Calculated properties

PBEsol+SOC run on Ag1 Au3 Pd2 (space group C2/m, No. 12) finished: electronic DOS in a window of about ±0.2 eV centered on the Fermi energy = 0.361 states/eV per atom
DFT (PBE) run on AlInN2 (space group Cm), C substituting for N (site 4 of 4), 1 in 16 finished: theoretical largest energy gap near the Fermi level = 0.638 eV, theoretical ε(lowest unoccupied) − ε(highest occupied) = 0.000 eV [experiment: Al0.5In0.5N (alloy, wurtzite, P63mc): optical gap = 2.56 eV (film, sputtered on sapphire, degenerate n-type 10^20-10^21 cm-3, Burstein-Moss shifted)]
DFT (PBEsol) run on β-aluminum hydride finished: E_f = 0.0 eV/atom [experiment: formation enthalpy = -8.001 kJ/mol, or -0.02073 eV/atom (powder, DSC)]
DFT (PBE) run on Au1 Cu1 Hf2 Zr2 (space group C2/m, No. 12), (100) facet, d_slab = 22.5 Å finished: electronic DOS in a window of about ±0.2 eV centered on the Fermi energy = 0.937 states/eV per atom
DFT (PBE) run on TiMoN (space group I-4m2), (100) surface, 6.4 Å film finished: surface energy = 1.8 J m⁻²
PW91 run on Fe1 La1 Si1 (space group P4/nmm, No. 129), (100) facet, d_slab = 12.1 Å (remark: doubtful: it includes the strain energy of another functional's geometry) finished: surface energy = 1.4 J m⁻²
DFT (PBEsol) run on rutile (titanium dioxide), (100) facet, d_slab = 4.6 Å finished: average nearest-neighbor distance = 1.814 Å, film thickness (nucleus to nucleus) = 4.086 Å, smallest interatomic separation = 1.804 Å
r2SCANh run on ordered Ge0.25Si0.75 (space group C2/m, No. 12) finished: theoretical bandgap energy = 1.1 eV
PBE+D3(BJ) run on Ga3 In3 Se5 Te1 (space group Cm, No. 8), free-standing 2D crystal, 2 layers thick finished: electron effective mass = 0.15 m0
DFT (PBEsol) run on Co2NiSi6 (space group I4/mmm), (100) surface, 7.6 Å film finished: WF = 5.1 eV
vdW-DF-C09 run on tetragonal tin monoxide, at a (001) biaxial strain of -0.75% finished: electronic DOS in a window of about ±0.4 eV centered on the Fermi energy = 0.046 states/eV per atom
PET-MAD-S 1.6 (machine-learned potential) run on Cl6 Li1 Rb2 Rh1 (space group P-3m1, No. 164) finished: volume = 25 Å³ per atom
DFT-LDA run on Cd1 Hg1 Te3 Zn1 (space group Imm2, No. 44), (010) facet, d_slab = 6.7 Å finished: ionisation energy = 5.2 eV
PET-OMat-S+D3(BJ) (machine-learned potential) run on chalcopyrite zinc silicon arsenide, (110) facet, d_slab = 5.9 Å finished: surface energy = 0.9 J m⁻²
DFT (PBE) run on GaAlAsSb (space group P3m1), neutral As-on-Sb antisite, 36-atom cell finished: theoretical largest energy gap near the Fermi level = 0.360 eV, theoretical ε(lowest unoccupied) − ε(highest occupied) = 0.360 eV
LAK run on Nb1 O8 Ti3 (space group Cmmm, No. 65), N replacing O (N_O) (site 2 of 3), 6.25% N-doped finished: electronic DOS in a window of about ±0.4 eV centered on the Fermi energy = 0.411 states/eV per atom
DFT-LDA run on sodium thioantimonate (Na3SbS4) (space group I-43m, No. 217), (001) facet, d_slab = 14.2 Å finished: E_vac − E_CBM = 4.1 eV
DFT-LDA run on AgTlSe (space group Pnma), As substituting for Se, 1 in 8 finished: theoretical largest energy gap near the Fermi level = 0.405 eV, theoretical ε(lowest unoccupied) − ε(highest occupied) = 0.000 eV
DFT (PBEsol) run on C4 Ta2 Ti1 V1 (space group C2/m, No. 12) finished: volume = 10 Å³ per atom
DFT (PBEsol) run on Pt2Mo-type VNi2 (space group Immm, No. 71), (001) facet, d_slab = 7.5 Å finished: electronic DOS in a window of about ±0.2 eV centered on the Fermi energy = 1.424 states/eV per atom
rev-vdW-DF2 run on rhombohedral zinc indium sulfide, free-standing 2D crystal, layer count 1 (remark: doubtful) finished: WF = 4.4 eV
PBE+D3(BJ) run on Pt1 Se4 Sn1 (space group P2/m, No. 10), free-standing 2D crystal, layer count 1 finished: E_f = -0.3 eV/atom
DFT (PBEsol) run on ordered In0.4Ga0.6P (space group R3m, No. 160), (11-20) facet, d_slab = 7.9 Å finished: surface energy = 0.7 J m⁻²
PET-OMat-S (machine-learned potential) run on Ag1 Al1 Co1 (space group I4mm, No. 107) finished: volume = 14 Å³ per atom